Simulation summary

| formula | symmetry | case | method | ΔH$_f$ [eV/atom] | expt. |
|---|---|---|---|---|---|
| monoclinic Mg$_{16}$In$_7$SbP$_8$N$_{32}$ | Cm, monoclinic | - | r2SCANh | -0.83 | - |
| triclinic InAl$_7$Ti$_8$N$_{16}$ | P$\bar{1}$, triclinic | ISPIN = 1 | r²SCAN | -1.42 | - |
| cubic CaNb$_2$O$_6$ (calcium metaniobate) | Fm$\bar{3}$m, cubic | - | r2SCAN+rVV10 | -3.02 | CaNb2O6 (Pbcn): formation enthalpy -2675.2 kJ/mol, or -3.0807 eV/atom (298 K) |
| tetragonal BaSe$_3$ (barium triselenide) | P$\bar{4}$2$_1$m, tetragonal | - | r2SCAN+rVV10 | -1.27 | - |
| hexagonal Ba$_3$Al$_5$ | P6$_3$/mmc, hexagonal | - | r²SCAN | -0.29 | - |
| rhombohedral ZnMnF$_6$ | R$\bar{3}$, rhombohedral | - | r²SCAN | -2.66 | - |
| tetragonal CaIrBe | P4/nmm, tetragonal | - | r2SCAN+rVV10 | -0.46 | - |
| monoclinic Pb$_3$(AsO$_4$)$_2$ (trilead diarsenate) | P2$_1$/c, monoclinic | - | r²SCAN | -1.44 | formation enthalpy -1780.2 kJ/mol (298 K) |
| RbKTe2 | Pmc21 | - | HSEsol | -0.93 | - |
| rhombohedral Ti$_3$ON | R3c, rhombohedral | - | r²SCAN | -1.95 | - |
| ReP3 | Pnma | - | r2SCAN+rVV10 | -0.42 | - |
| tetragonal ThGa$_2$ | I4$_1$/amd, tetragonal | - | r²SCAN | -0.74 | formation enthalpy -165.3 kJ/mol (298.15 K, high-temperature gallium solution calorimetry) |
| cubic Pm$_2$MgSe$_4$ | Fd$\bar{3}$m, cubic | - | r2SCAN+rVV10 | -1.94 | - |
| cubic InAl$_3$As$_4$ | P$\bar{4}$3m, cubic | - | r²SCAN | -0.56 | - |
| tetragonal Pr$_{24}$Mg$_7$Hf | P4/mmm, tetragonal | - | r²SCAN | 0.00 | - |
| wurtzite-stannite Cu$_2$MnSiSe$_4$ | - | - | r2SCAN+rVV10 | -0.50 | - |